Within DFT-PBE, w-BN (#186) (-1.2% uniaxial strain along [1-100]) is found to have a mean strain normal to the load axis of 0.115 %.

CdMg2ZnTe4 (P-42m) (+2% uniaxial strain along [100]) was studied in DFT-PBEsol, where its E_strain equals 0.978 meV/atom and its stress along the uniaxial loading direction (positive for tension) equals 0.526 GPa.

Within PW91, LaTaO4 (P-4m2) is found to have a calculated bandgap of 2.0 eV.

GeO8Si2Sn (#5) was studied in DFT (LDA) (remark: doubtful: it relaxed to a cell whose proportions differ from the given one's by over 8%), where its formation energy per atom equals -2.4 eV per atom.

Co8Ta3Ti (#115) was studied in DFT (r2SCAN), where its net magnetization equals 0.9 Bohr magnetons per atom.

hexagonal close-packed Rh was studied in rev-vdW-DF2, where its electronic density of states near the Fermi level (within about 0.2 eV) equals 1.670 states/eV per atom and its average Fermi velocity equals 4.035 10⁵ m/s.

Within DFT (LDA), C4HfNb2Ti (#12) (-1% biaxial strain in the (100) plane) is found to have an electronic density of states near the Fermi level (within about 0.2 eV) of 0.314 states/eV per atom, an E_strain of 4.215 meV/atom and an avg. in-plane stress (+ = tension) of -6.296 GPa.

When unstrained PbTe (rocksalt, Fm-3m) is measured, the highest zone-centre phonon is 31.46 cm⁻¹ (296 K, inelastic neutron scattering). Within DFT-PBE, B1 PbTe (+0.75% uniaxial strain along [111]) (remark: without LO-TO splitting) is found to have a highest phonon wavenumber at q = 0 (without LO–TO splitting) of 25 cm-1.

Within r2SCAN+D4, Ag4Al5Cu (#187) (+3.38% shear strain between [11-20] and [0001]) is found to have an electronic density of states near the Fermi level (within about 0.2 eV) of 0.241 states/eV per atom.

In6Te7 (#11) was studied in DFT-PBEsol, where its unit cell dimension a equals 9.891 Å, its unit-cell edge length b equals 4.360 Å, its lattice parameter c equals 18.44 Å, its calculated density equals 6.702 g/cm^3, its mean nearest-neighbour distance equals 2.931 Å and its conventional unit-cell parameter β equals 99.61 degrees.

Within HSE06@PBE, AlInO3 (#161) (+1% biaxial strain in the (10-10) plane) is found to have a calculated bandgap of 3.7 eV.

Within DFT-PBEsol, NbO6Rb2Ta (#25) (at 10 GPa) is found to have a calculated min. direct gap of 1.936 eV.

Within MACE-MPA-0 (machine-learned potential), Hf3N5Ti2 (#166) (-0.5% uniaxial strain along [11-20]) is found to have an E_strain of 0.290 meV/atom and a stress along the uniaxial loading direction (positive for tension) of -1.714 GPa.

Within PBE+D3(BJ), TiPt3S6Se2 (P3m1) is found to have a formation energy per atom of -0.6 eV per atom.

Within DFT-PBEsol, NiAgIn (P3m1) (+2% uniaxial strain along [1-100]) is found to have a unit cell dimension a of 4.478 Å, a lattice parameter c of 5.527 Å, a calculated density of 9.943 g/cm^3, a mean nearest-neighbour distance of 2.673 Å, a shortest Ni nearest-neighbour distance of 2.660 Å and a distance from Ni to its farthest first-shell neighbor of 3.356 Å.

Within DFT-PBE, NbO8W3 (#10) (on the lattice of NbTi3O8) is found to have a mean nearest-neighbour distance of 1.947 Å and a ⟨dNN⟩ (W site, 6-fold coordination) of 1.999 Å.

In experiments on GeSe (Pnma), the volume is 22.57 Å³/atom (diffraction). rhombohedral GeSe (R3m) was studied in DFT-PBEsol, where its volume equals 23 Å³/atom.

AlMgRuZr (#216) (on the lattice of MgZrRuGa) was studied in DFT-PBEsol, where its mean nearest-neighbour distance equals 2.783 Å and its ⟨dNN⟩ (Al site, 8-fold coordination) equals 2.783 Å.

matlockite-type BaClF (#129) was studied in DFT-PBE, where its me* equals 0.57 m₀.

Within hybrid DFT (HSE06), AuI4Tl (#14) (+1.5% biaxial strain in the (001) plane) is found to have a calculated min. direct gap of 0.799 eV.

LaLuO3 (#12) was studied in MACE-MPA-0+D3(BJ) (machine-learned potential), where its volume equals 14 Å³/atom.

Within PBEsol0, Al2As3Ga4P3 (#156) (on the lattice of In4Al2P3As3) is found to have a calculated min. direct gap of 1.265 eV.

MgZnTe2 (P3m1) was studied in SevenNet-l3i5 (machine-learned potential) (remark: without LO-TO splitting), where its highest phonon wavenumber at q = 0 (without LO–TO splitting) equals 230 cm-1.

As measured, unstrained Bi2O2Se (I4/mmm) has a volume of 18.49 Å³/atom (diffraction). Bi2O2Se (#139) (-1.6% biaxial strain in the (001) plane) was studied in DFT-PBEsol, where its volume equals 18 Å³/atom.

Experiment gives Cu (Fm-3m) a volume of 11.81 Å³/atom (diffraction). Within PET-OMat-S (machine-learned potential), Cu (#229) is found to have a volume of 12 Å³/atom.

Within DFT-PBEsol, C2SiZr (#186) (-3% biaxial strain in the (0001) plane, other dimensions held) is found to have a calculated min. direct gap of 0.758 eV.

Within GFN1-xTB (tight binding), MoS4W (#6) (-0.5% biaxial strain in the (001) plane) is found to have a volume of 17 Å³/atom.

Within DFT-PBE, N4Sn3 (#159) (remark: doubtful) is found to have a harmonic mean of the directional hole effective masses of 1.519 m₀.

Nb2O10TaV (#6) was studied in LAK, where its calculated min. direct gap equals 1.633 eV.

Within DFT-PBE, AlFeLa2O6 (#123) is found to have a calculated density of 6.715 g/cm^3, a mean nearest-neighbour distance of 2.066 Å, a unit cell dimension a of 3.825 Å, a lattice parameter c of 7.719 Å and a ⟨dNN⟩ (Al site, 6-fold coordination) of 1.907 Å.

full-Heusler AlFe2Nb (#225) (-0.75% biaxial strain in the (001) plane) was studied in DFT-PBE (remark: without LO-TO splitting), where its highest phonon wavenumber at q = 0 (without LO–TO splitting) equals 342 cm-1.

Mo2ReSe8W (#187) (+2% biaxial strain in the (0001) plane) was studied in PBE+D3(BJ), where its volume equals 20 Å³/atom.